First-principles data

1. Cu8Be15Ga8BTe32 (space group P-4): HSEsol calculated bandgap 0.00 eV
2. Ag₈Cd₁₆Al₇SbS₃₂ (space group I4̄2m): r²SCANh calculated bandgap 1.61 eV
3. Ba2Hf7O16 (space group R-3): G0W0 with spin-orbit coupling calculated bandgap 6.11 eV
4. KLi3Al4Se6 (space group C2/m): HSE06 calculated bandgap 2.27 eV
5. Tl₂F₅ (space group C2/c): HSE06 calculated bandgap 0.00 eV
6. ramsdellite TiO2 (space group Pnma): HSE06 calculated bandgap 4.13 eV [expt.: TiO2 (I41/amd): optical gap = 3.2 eV (the edge, not the first allowed direct transition, at room temperature, by optical absorption)]
7. Y₅Cu₂Te₂ (space group Cmce): r²SCAN+rVV10 calculated bandgap 0.00 eV
8. CaYF5 (space group C2/c): DD-r²SCANH with spin-orbit coupling calculated bandgap 12.52 eV
9. Na6Pb3P4S16 (space group R3m): HSE06 calculated bandgap 3.28 eV [expt.: Na6Pb3P4S16 (α, trigonal): band gap = 2.7 eV (approximate)]
10. Ba₂NpNbO₆ (space group C2/m): r2SCAN calculated bandgap 0.00 eV
11. WSe2 (space group P63/mmc): HSE06+D3 calculated bandgap 1.21 eV [expt.: band gap = 1.2 eV (n-type)]
12. Na2ZnSe2 (space group Ibam): HSE06 calculated bandgap 2.81 eV [expt.: band gap = 2.9 eV (powder, diffuse reflectance)]
13. ErAsSe (space group Pnma): HSE06 (remark: 4f levels left out) calculated bandgap 0.00 eV
14. Sc₃InS₆ (space group R3): r2SCAN calculated bandgap 1.79 eV
15. MgIn₂SnO₆ (space group R3): r2SCAN calculated bandgap 2.50 eV
16. KC₄ON₃H₂ (space group P2₁/c): HSE06 calculated bandgap 5.08 eV
17. In₃Al₈Sb₁₂As (space group P1): HSEsol calculated bandgap 0.72 eV
18. defect chalcopyrite CdAl₂Te₄ (space group I4̄): HSE06 calculated bandgap 2.58 eV
19. CrB-type CaSi (space group Cmcm): r2SCAN calculated bandgap 0.00 eV
20. cubic perovskite barium metasilicate (space group Pm3̄m): HSE06 calculated bandgap 3.26 eV
21. K₄Bi₂O₅ (space group P1̄): DD-r²SCANH with spin-orbit coupling calculated bandgap 4.93 eV
22. Rb₂₄PbCd₇I₄₀ (space group I4̄m2): HSEsol calculated bandgap 3.49 eV
23. Bi₈V₇MoO₃₂ (space group C2): HSE06 calculated bandgap 1.38 eV
24. PbBi₂O₆ (space group P4₂/mnm): HSE06 calculated bandgap 0.00 eV [expt.: PbBi2O6 (phase not stated): optical gap = 1.92 eV (diffuse reflectance)]